Task: estimate the optB88-vdW result for Pb5S5SnTe (P3m1, No. 156).
Answer: mean atomic volume 30.2 Å^3/atom

Q: What does PET-OMat-S+D3(BJ) (machine-learned potential) give for Br2S2Ti (C2/m, No. 12)?
A: The mean atomic volume is 23.1 Å^3/atom.

Q: What does SevenNet-l3i5 (machine-learned potential) give for Cd4S6SeZn3 (R3m, No. 160) (+1% (0001) biaxial strain)?
A: The mean atomic volume is 24.3 Å^3/atom.

Q: What does hybrid DFT (HSE06) give for NbO6Pb2Sn (R3m, No. 160)?
A: The mean atomic volume is 14.7 Å^3/atom.

Q: What does rVV10 give for SSe5Sn3 (P3m1, No. 156)?
A: The mean atomic volume is 26.4 Å^3/atom.

Q: What does WC give for In5N4P (R3m, No. 160) (external pressure of 20 GPa)?
A: The mean atomic volume is 15.3 Å^3/atom.

Q: What does hybrid DFT (HSE06) give for PtB (Cmcm)?
A: The mean atomic volume is 10.6 Å^3/atom.
Measurements on PtB (P63/mmc) find a volume of 9.91 Å³/atom (diffraction).

Q: What does DFT (r2SCAN) give for AuNb (P4/mmm, No. 123)?
A: The mean atomic volume is 17.4 Å^3/atom.

Task: estimate the hybrid DFT (HSE06) result for Ge3PbSi6 (Imm2, No. 44).
Answer: mean atomic volume 22.5 Å^3/atom

Q: What does PET-OMAD-S (machine-learned potential) give for CdHg3STe3 (Amm2, No. 38) (+0.8% (001) biaxial strain)?
A: The mean atomic volume is 32.1 Å^3/atom.

Task: estimate the hybrid DFT (HSE06) result for Co2HfSi2 (I4/mmm, No. 139) (+0.75% (100) biaxial strain).
Answer: mean atomic volume 13.1 Å^3/atom

Q: What does DFT (PBEsol) give for AsBa4Sb (P4/mmm, No. 123)?
A: The mean atomic volume is 41.2 Å^3/atom.

Q: What does DFT (r2SCAN) give for At3CaNa (P63/mmc, No. 194) (external pressure of 3 GPa)?
A: The mean atomic volume is 40.6 Å^3/atom.

Task: estimate the HISS result for AgLaZn2 (F-43m, No. 216).
Answer: mean atomic volume 21.6 Å^3/atom

Q: What does hybrid DFT (HSE06) give for Pt2RhYZr2 (I4mm, No. 107)?
A: The mean atomic volume is 19.4 Å^3/atom.

Task: estimate the DFT (r2SCAN) result for NiSi2Y2Zn (Pmm2, No. 25) (external pressure of 2.5 GPa).
Answer: mean atomic volume 18.5 Å^3/atom

Task: estimate the MEAM (force field) result for D022 Ni3V (-0.75% (001) biaxial strain).
Answer: mean atomic volume 11.9 Å^3/atom
In experiments on unstrained Ni3V (I4/mmm), the volume is 11.14 Å³/atom (diffraction).

Task: estimate the hybrid DFT (HSE06) result for Mg3Zn3S2Se4 (Cm) (-1% uniaxial strain along [010]).
Answer: mean atomic volume 23.5 Å^3/atom

Task: estimate the hybrid DFT (HSE06) result for InN4ScY2 (Cmmm, No. 65) (uniaxially strained by -1% along [010]).
Answer: mean atomic volume 13.2 Å^3/atom

Q: What does PET-OMAD-S (machine-learned potential) give for InPS (P21/m, No. 11)?
A: The mean atomic volume is 20.0 Å^3/atom.

Q: What does MACE-MPA-0 (machine-learned potential) give for CaF2-type nickel disilicide (+1.5% (110) biaxial strain)?
A: The mean atomic volume is 13.7 Å^3/atom.
In the lab, unstrained NiSi2 (Fm-3m) shows a volume of 13.17 Å³/atom (diffraction).

Q: What does DFT (PBEsol) give for NbO8VY2 (I-4, No. 82)?
A: The mean atomic volume is 11.9 Å^3/atom.

Task: estimate the optB86b-vdW result for Ti5W (P4/mmm, No. 123).
Answer: mean atomic volume 16.6 Å^3/atom

Task: estimate the SCAN+rVV10 result for Ag2CsKS4Zr (P2, No. 3).
Answer: mean atomic volume 27.4 Å^3/atom

Task: estimate the PET-MAD-S 1.6 (machine-learned potential) result for Cu4OS3 (I-42m, No. 121).
Answer: mean atomic volume 15.6 Å^3/atom

Task: estimate the PET-MAD-S 1.6 (machine-learned potential) result for Cd4Hg2S3Se2Te (C2, No. 5).
Answer: mean atomic volume 28.3 Å^3/atom

Q: What does WC give for Cs2CuAgPo2 (P-4m2)?
A: The mean atomic volume is 34.8 Å^3/atom.

Q: What does HSE06+D3 give for Cl (P21/c) (at 4.5 GPa)?
A: The mean atomic volume is 22.7 Å^3/atom.
Experimentally, Cl (Cmce) at ambient pressure has a volume of 29.05 Å³/atom (diffraction).

Task: estimate the BEEF-vdW result for GeN2Sn (I-42d, No. 122).
Answer: mean atomic volume 15.0 Å^3/atom

Task: estimate the DFT (r2SCAN) result for AgCNO (R-3, No. 148) (external pressure of 4 GPa).
Answer: mean atomic volume 14.6 Å^3/atom
Measurements on AgCNO (R-3) at ambient pressure find a volume of 16.27 Å³/atom (diffraction).

Task: estimate the r2SCAN+D3(BJ) result for 1T-HfSe2 (P-3m1).
Answer: mean atomic volume 25.1 Å^3/atom

Q: What does MACE-MPA-0 (machine-learned potential) give for GaIO6Pb (P312, No. 149) (-0.5% (0001) biaxial strain)?
A: The mean atomic volume is 14.5 Å^3/atom.